* InAl₄PAs₄ in R3m, (0001) plane strained biaxially by +2%: HSE calculated smallest direct gap 1.793 eV
* Be₂SnSiP₄ in I-4: HSE calculated smallest direct gap 1.935 eV
* SnGeO₂ in P4/nmm, under uniaxial strain of +2% in the [100] direction: OFR2 calculated smallest direct gap 1.982 eV
* BeO in P42/mnm, +1% uniaxial strain along [001], other dimensions held: r2SCAN0 calculated smallest direct gap 10.29 eV [expt.: unstrained BeO (wurtzite, P63mc): band gap = 10.59 eV]
* In₃AlN₄ in P-43m, (001) plane strained biaxially by -1%: mTASK calculated smallest direct gap 1.382 eV
* Ba2GaVO6 in Fm-3m: DSH calculated smallest direct gap 3.650 eV
* Pb2CdO2I2 in C2/m: HSE calculated smallest direct gap 3.263 eV
* magnesium difluoride (MgF₂) in Pbcn: rMGGAC calculated smallest direct gap 8.732 eV [expt.: MgF2 (P42/mnm): band gap = 12.4 eV (reflectance)]
* RbLaSnBr6 in P312, +2% biaxial strain in the (11-20) plane: r²SCAN calculated smallest direct gap 3.454 eV
* Al₇As₄Sb₃ in R3m: HISS+SOC calculated smallest direct gap 1.337 eV
* Mo2Se3Te in P-6m2: TPSSh calculated smallest direct gap 1.006 eV [expt.: Mo2Se3Te (alloy, P63/mmc): optical gap = 1.42 eV (1 layer, photoluminescence peak)]
* InAl₂N₃ in P3m1, under uniaxial strain of +1% in the [0001] direction: HSE calculated smallest direct gap 2.222 eV
* KNa₂Au₃P₂ in R-3m, +4.5% shear, axes [1-100] and [0001]: DSH calculated smallest direct gap 1.481 eV
* Cu₂AlBS₄ in I-4, (001) plane strained biaxially by +1.6%: HSE calculated smallest direct gap 2.941 eV, strain energy 2.978 meV atom⁻¹, mean in-plane stress σ_∥ (positive = tensile) 1.780 GPa
* Al₇As₂Sb₅ in R3m, under uniaxial strain of -1% in the [11-20] direction: BEEF-vdW calculated smallest direct gap 0.461 eV
* Ba₄PBiO in I4mm: rMGGAC calculated smallest direct gap 1.095 eV
* MgCdSSe in P3m1, ε_biax = -1.5% in the (0001) plane, all other strains zero: HSE calculated smallest direct gap 2.426 eV
* GaAl₃As₂Sb₂ in P-4m2, in the unit cell of GaAl₃P₂Sb₂: HSE calculated smallest direct gap 1.487 eV
* YCd₂BiO₆ in R3: MGGAC calculated smallest direct gap 2.074 eV
* Sn₂GeS₂Se₄ in P3m1: r2SCAN+D3(BJ) calculated smallest direct gap 0.677 eV
* disodium peroxide (NaO) in P6₃/mmc: HSE calculated smallest direct gap 3.891 eV
* RbZnSb in P63/mmc, on the lattice of KZnSb: HSE calculated smallest direct gap 1.455 eV
* Rb2AgRhH6 in P-3m1, -3% biaxial strain in the (0001) plane: HSE calculated smallest direct gap 3.416 eV
* SrSnSeO₆ in P312, in the unit cell of CaSnSeO₆: HSE calculated smallest direct gap 4.637 eV